{"compound": "Zr₃Ti₂Ge₃", "space_group": "P6₃/mcm", "method": "r²SCAN", "ΔHf [eV per atom]": -0.87}
{"compound": "Rb₂AgPS₄", "space_group": "P1̄", "method": "r²SCAN", "average volume per atom [Å³/atom]": 27.7}
{"compound": "HfSnS₃", "space_group": "Pnma", "method": "HSE06+D3", "theoretical Eg^dir [eV]": 1.42, "theoretical E_gap with SO coupling [eV]": 1.41, "density [g/cc]": 5.82, "decomposition energy (negative if stable) [meV atom⁻¹]": -6, "experimental value": "density = 5.578 g/cm³ (orthorhombic, calculated from X-ray cell)"}
{"compound": "NbPd₆Ag", "space_group": "P4/mmm", "method": "r²SCAN", "average volume per atom [Å³/atom]": 15.4}
{"compound": "HoTe₃", "space_group": "Cmcm", "method": "r2SCAN+D3", "average volume per atom [Å³/atom]": 29.5, "experimental value": "volume = 29.07 Å³/atom (300 K, diffraction)"}
{"compound": "Ag2HgSnSe3S", "space_group": "Cm", "method": "G0W0 with spin-orbit coupling", "theoretical bandgap energy [eV]": 0.34}
{"compound": "Hf₃ZrN", "space_group": "Pmn2₁", "method": "r²SCAN", "shear modulus of elasticity [GPa]": 74, "Young's modulus E [GPa]": 187}
{"compound": "HgAu₂SiTeS₃", "space_group": "Cm", "method": "r2SCAN+rVV10", "ΔHf [eV per atom]": -0.18}
{"compound": "NiNb₄S₈", "space_group": "P6₃/mmc", "system": "(0001) surface plane, slab: large", "method": "RPBE", "ΔE_ads(OH) at the RPBE level [eV]": 0.106}
{"compound": "Cu₂MgSnTe₄", "space_group": "I4̄2m", "system": "temperature: 300, bands: hse06, doping: 20", "method": "r2SCAN's bands fitted to HSE06's (with spin-orbit coupling)", "band gap Eg used in the calculation (HSE06 including spin–orbit interaction, overlap counted as negative) [eV]": 0.73}
{"compound": "Cu3Al", "space_group": "Pmmn", "method": "r²SCAN", "average volume per atom [Å³/atom]": 12.0}
{"compound": "β-GaAlO₃", "system": "(112̄) surface plane", "method": "r2SCAN+rVV10", "E_surf [J m-2]": 1.42}
{"compound": "Sr₃Si₂", "space_group": "P4₃2₁2", "method": "r²SCAN", "density [g/cc]": 3.60, "decomposition energy (negative if stable) [meV atom⁻¹]": 38, "E_coh per atom [eV per atom]": 3.40}
{"compound": "SrTi₂O₅", "space_group": "Cmcm", "system": "(001) surface plane", "method": "r²SCAN", "E_surf [J m-2]": 0.73}
{"compound": "CuN₃", "space_group": "I4₁/amd", "method": "r2SCAN+rVV10", "density [g/cc]": 3.85, "decomposition energy (negative if stable) [meV atom⁻¹]": 598, "E_coh per atom [eV per atom]": 4.07, "experimental value": "CuN3 (I41/a): density = 3.26 g/cm³ (293 K)"}
{"compound": "Y₆CN₂", "space_group": "C2/m", "method": "r2SCAN+rVV10", "magnetization M [μB per atom]": 0.00}